Calculated properties

We ran optB86b-vdW on W2AlC [P63/mmc] and found that its volume per atom is 13.2 Å3/atom.
We ran r2SCAN on orthorhombic BaSrPbF₆ [Imm2] (under uniaxial strain of -2% in the [100] direction) and found that its volume per atom is 17.6 Å3/atom.
When rhombohedral Ca₃Nb₂O₈ [R3̄m] is calculated with MS2, the volume per atom is 14.5 Å3/atom.
When TlInCl6 [C2] (-1.2% biaxial strain in the (001) plane) is calculated with rev-vdW-DF2, the volume per atom is 26.8 Å3/atom.
When orthorhombic Ce₄Pt₃Au [Pmm2] is calculated with PET-OMat-S (machine-learned potential), the B0 is 85 GPa.
When cubic PdAuSn [F4̄3m] is calculated with MN15-L, the spectral reflectance at 589 nm is 69.86 %, the 589 nm refractive index is 0.962, the Im(ñ) at 589 nm is 2.986, the 193 nm refractive index is 1.219 and the Im(ñ) at 193 nm is 1.626.
When trigonal Al₂B₄N₅P [P3m1] is calculated with LDA, the calculated electronic band gap is 0.00 eV.
We ran PET-OMat-S (machine-learned potential) on orthorhombic WCu [Pmma] and found that its formation energy is 0.34 eV per atom.
We ran PBEsol on AlB2-type USi₂ and found that its lowest q = 0 optical phonon frequency ν_opt (minus sign if imaginary) is 183.8 1/cm.
When tetragonal CO₂ [P4₂/mnm] (initial symmetry P42/mnm) is calculated with r²SCAN+rVV10, the formation energy is -1.40 eV per atom.
When rhombohedral Hf₂NbMo₃ [R3̄m] (biaxial ε∥ = -2%, (0001) plane) is calculated with r2SCAN, the volume per atom is 18.0 Å3/atom.
When hexagonal ZrNi₇ [P6̄m2] (at the lattice parameters of NbNi₇) is calculated with PBEsol, the B0 is 236 GPa.
We ran PBEsol on orthorhombic KUCuS₃ [Cmcm] and found that its density of states N(E) averaged over approximately EF ± 0.4 eV is 0.951 states/eV per atom, its near-EF spin polarization is 96.81 % and its largest atomic spin magnetic moment is 1.971 Bohr magnetons.
When ZnWN2 [P63/mmc] is calculated with r2SCAN, the cell length a is 2.904 Å, the unit-cell parameter c is 10.77 Å, the crystal density is 11.71 g/cm3 and the average nearest-neighbour interatomic distance is 2.135 Å.
We ran HSE06 on tetragonal Ba₄Zr₃S₁₀ [I4/mmm] (under uniaxial strain of -3% in the [110] direction) and found that its calculated electronic band gap is 1.14 eV.
We ran HSE06 on MnFe8Ni3 [Pmmm] and found that its total magnetic moment per atom is 2.61 μB/atom.
When monoclinic C₂₀H₁₂F₂N₄O₄ [Cc] is calculated with r²SCAN+D3(BJ) (remark: doubtful: the cells may differ in a second way, such as a distortion that only some of them made, so their differences needn't come from the stated change), the CBM effective mass is 5.21 m_0.
When RuGeO4 [Cmmm] is calculated with PET-OMAD-S (machine-learned potential), the volume per atom is 10.0 Å3/atom.
When orthorhombic TiMnPdCd [Pmmm] (biaxial ε∥ = +1.5%, (010) plane) is calculated with r2SCAN (remark: doubtful), the calculated electronic band gap is 0.00 eV.
We ran vdW-DF on GaS [R-3m] (-1% biaxial strain in the (10-10) plane) and found that its calculated Eg (direct) is 1.875 eV. Measurements on GaS (3-layer polytype, R-3m) find a band gap of 2.55 eV (film, room-temperature photoluminescence).
When hexagonal Hf₂Rh₂GaAl [P6̄m2] (at the lattice parameters of Ti₂Rh₂GaAl) is calculated with WC, the calculated electronic band gap is 0.00 eV.
When cubic TlPbBr₃ [Pm3̄m] is calculated with PBEsol, the formation energy is -0.86 eV per atom.
When C6H6GaIO2 [P-1] is calculated with rVV10 (remark: without LO-TO splitting), the maximum zone-center phonon frequency (no LO-TO splitting) is 3207 1/cm.
We ran PET-OMat-S (machine-learned potential) on tetragonal Sc₂CoAl₄Ge₂ [I4/mmm] (biaxial ε∥ = -2.4%, (100) plane) and found that its volume per atom is 16.5 Å3/atom.
When Sn3Bi2Se6 [P-31m] is calculated with LDA (remark: doubtful: the cell's symmetry or starting geometry may have kept it from a lower structure), the density of states N(E) averaged over approximately EF ± 0.4 eV is 0.132 states/eV per atom.
When Rh3ReAs4 [Pm] is calculated with LDA, the calculated electronic band gap is 0.00 eV.
When trigonal Rh₄NiMn₅ [P3m1] is calculated with r2SCAN, the density of states N(E) averaged over approximately EF ± 0.2 eV is 0.899 states/eV per atom, the near-EF spin polarization is 1.69 % and the largest atomic spin magnetic moment is 3.958 Bohr magnetons.
We ran PBEsol on NbMo6Cr [Cmmm] and found that its B0 is 264 GPa.
When tetragonal SrHfO₃ is calculated with r2SCAN, the formation energy is -3.75 eV per atom. Experiment gives SrHfO3 (Pnma) a formation enthalpy of -1784 kJ/mol (298 K, Kubaschewski's thermochemical tables).
We ran PBEsol+D3(BJ) on monoclinic In₄TeS₃ [P2₁] (remark: doubtful: it includes the strain energy of another functional's geometry) and found that its E − E(Pm ordering) is 3.225 meV per atom.
When cubic KYbBr₃ [Pm3̄m] (biaxial ε∥ = +0.75%, (111) plane) is calculated with ωB97X (remark: 4f levels left out), the calculated Eg (direct) is 9.589 eV, the strain-induced change in total energy is 0.403 meV per atom and the half-trace of the in-plane stress tensor (compression negative) is 0.237 GPa.
When orthorhombic Pb₃CdSSe₃ [Imm2] is calculated with r2SCAN, the directional harmonic mean hole mass ⟨1/mh*⟩⁻¹ is 0.237 m_0.